C4H10N3O5P (P-1): calculated and measured properties

### Volume
| source | value | notes |
|---|---|---|
| r²SCAN+rVV10 | 9.13 Å³/atom | calculated |
| expt. | 9.71 Å³/atom | 293 K, diffraction |